At the HSE06 level, the rubidium palladium selenide Rb2Pd3Se4 (Fddd, #70) shows a calculated energy gap of 1.62 eV. According to r2SCAN, the cadmium oxide CdO (Fm-3m, #225) has an incompressibility of 149 GPa. Experimentally, it has a bulk modulus of 140 GPa. At the r2SCAN level, the Sc-Mg-Cu compound ScMg2Cu (I4/mmm, #139) shows an incompressibility of 58 GPa. According to r2SCAN+rVV10, Hf3SiC (Cmcm, #63) has a rigidity modulus of 109 GPa and a Young's modulus of elasticity of 270 GPa. According to PBEsol, harmonic, the calcium copper arsenide CaCu4As3 (P4/mmm, #123) (element: Ca) has a minimum PBEsol ω_opt at Γ (< 0 if imaginary) of -33 cm⁻¹, a PBEsol maximum zone-center phonon frequency without the nonanalytic term of 222 cm⁻¹, a minimum phonon wavenumber over wave vectors that double the unit cell (DFT-PBEsol, negative when imaginary) of -44 cm⁻¹, a most negative imaginary-mode wavenumber calculated with the PBEsol functional (0 if none) of -44 cm⁻¹ and an ω_max (PBEsol phonons) of 243 cm⁻¹. According to a photodiode's simulation (drift-diffusion, with HSE06's gap and AMSET on r2SCAN's bands), the cesium indium sulfide CsInS2 (C2/c, #15) (remark: for evenly absorbed light, since the calculation absorbs none) has a photodiode f_3dB of 0.74 GHz and a J_sat of 244.4 A/cm². At the the bands' velocities (r2SCAN, with PBEsol's spin-orbit correction) level, the thallium tin selenide TlSn2Se3 (P-3m1, #164) (spin-orbit: if heavy) shows a plasma frequency (r2SCAN, with any SOC correction) of 3.53 eV. At the r2SCAN level, Ga2SiO5 (P-1, #2) shows a V/N of 10.0 Å3/atom. At the HSE06 level, MgZnO2 (R-3m) shows a net spin moment of 0.00 Bohr magnetons per atom. At the r2SCAN, for the best-conducting or the mean polarisation level, the Ca-Ni-Sn compound Ca3Ni4Sn4 (Immm, #71) (remark: above a zero of ε1 at 0.97 eV that is too damped to count) shows a lowest plasmon energy ħω_p (highest-conductivity or averaged polarization) of 13.69 eV. According to r2SCAN with independent particles and HSE06's gap, barite-type BaSeO4 has a Vd of 61.4, a spread in the absorption edge across light polarizations of 0.23 eV, a high-frequency dielectric constant ε∞ in the independent-particle approximation of 3.01, a theoretical maximum solar cell efficiency for a film 500 nm thick of 0.0 % and an absorption coefficient at 589 nm of 0.00 per μm. According to r2SCANh, of the electrons alone, at long wavelengths, the zinc scandium oxide ZnSc2O4 (C2/m, #12) has an optical birefringence of 0.054 and a refractive index of 2.008. According to an optimally tuned hybrid (PBE-based, with a spin-orbit correction), Ag2TeS3 (Cc) has a min. direct gap minus Eg (optimally tuned hybrid DFT) of 0.00 eV. According to r2SCAN, the (010) surface of barium bismuth indium selenide Ba2BiInSe5 (Cmc2_1, #36) has a specific surface energy of 0.42 J/m^2. At the r2SCAN level, layered alpha-LiAlO2 shows a D_calc of 3.42 g cm⁻³, a decomposition energy (negative if stable) of -82 meV/atom and a cohesive energy (E_coh) of 5.68 eV atom⁻¹. When it is measured, the density is 3.401 g/cm³ (α). At the r2SCAN level, the ordered GaAs0.75P0.25 (310) surface (P-43m, #215) shows a specific surface energy of 0.93 J/m^2. According to r2SCAN, the (210) surface of Al5Te4Se4 (F-43m) has a work function Φ of 5.68 eV. According to BSE on r2SCAN, the rubidium barium oxide Rb2BaO2 (P2_1/c, #14) has a linear dichroism at the O 1s absorption edge of 1.14 Mb and a BSE core-exciton binding energy of the first O K-edge peak of 0.2 eV. At the HSE06+D3 level, Sb2Te3 (R-3m, #166) shows a formation enthalpy of -0.13 eV atom⁻¹. As measured, it has a formation enthalpy of -59.05 kJ/mol (powder, 298 K, EMF with glycerol electrolyte). At the r2SCANh level, the strontium nickel oxide SrNi4O8 (R-3m, #166) shows a calculated smallest direct band-gap energy Eg,dir of 1.20 eV, a D_calc of 4.56 g cm⁻³ and a decomposition energy (negative if stable) of 37 meV/atom. At the r2SCAN+rVV10 level, the full-Heusler Sr2AuBi (331) surface shows a specific surface energy of 0.67 J/m^2. According to revTPSS, SrAg2 (Imma) has a formation enthalpy of -0.19 eV atom⁻¹. At the r2SCAN, Reuss's bound at 300 K level, the scandium nickel germanide Sc6Ni16Ge7 (Fm-3m, #225) shows a r2SCAN Reuss-averaged bulk modulus at 300 K of 149.3 GPa. According to r2SCAN, the lithium iron germanide LiFe6Ge4 (R-3m, #166) has a maximum magnetic moment on an individual atom of 2.58 μ_B, a μ0M of 0.00 T, a modulus of the electron spin polarization P(EF) of 0.00 % and an energy by which FM order is favored over the best competing order of -30 meV per magnetic atom. According to r2SCAN, the lithium calcium ruthenium oxide LiCa3RuO6 (R-3c, #167) has a formation enthalpy of -2.52 eV atom⁻¹. According to HSE06, Sr4PdO6 (R-3c) has a BTE-calculated κ_latt in the direction of easiest heat flow at 300 K (DFT-HSE06) of 3.93 W/mK. According to Boltzmann equation in r2SCAN+rVV10, with Cd's mass set to 65.4, CdZn4Se5 (I-4m2) (temperature: 300, mass of: Cd, mass: 65.4) has an off-diagonal share of the phonon thermal conductivity at 300 K from r2SCAN Boltzmann transport with one atomic species assigned a different mass of 2.40 %, a r2SCAN BTE 4ph share of heat-carrying phonon scattering at T = 300 K with mass substitution on one element of 21.4 %, a phonon mean free path at 50% cumulative lattice thermal conductivity at 300 K (BTE, r2SCAN, one element's mass changed) of 80.9 nm, a lattice thermal conductivity along the a axis at 300 K from the Boltzmann transport equation in r2SCAN with the atomic mass of one element changed of 10.27 W/mK, a κl,b (300 K, BTE, r2SCAN, mass substitution on one element) of 10.27 W/mK and a c-axis lattice thermal conductivity at 300 K from the Boltzmann transport equation in r2SCAN with the atomic mass of one element altered of 7.17 W/mK. According to r2SCAN+rVV10, La5Te5S2 (C2/m, #12) has a hyperbolic window width ΔE of 0.14 eV, a CIELAB chroma of 7, a lightness in CIE L*a*b* colour space of 59, a redness (a*) of -1, a colour coordinate b* of -7 and a plasma energy (minimum over polarisation directions) of 0.96 eV. At the r2SCAN level, the niobium carbide Nb5C4 (I4/m, #87) shows a calculated energy gap of 0.00 eV. According to HSE06, on the structure from r2SCAN, of the electrons alone, at long wavelengths, the scandium molybdenum oxide ScMoO4 (Pbcn, #60) has an optical birefringence of 0.358 and a refractive index of 2.517. According to r2SCAN with spin-orbit coupling, the Y-Ni-Au compound Y4NiAu3 (Amm2, #38) has a r2SCAN mean spin splitting at EF of 56 meV. According to evGW0, the strontium calcium molybdenum oxide Sr2CaMoO6 (I4/m, #87) has a calculated energy gap of 4.47 eV. Experiment gives Sr2CaMoO6 (P21/c) a band gap of 2.7 eV (powder, diffuse reflectance).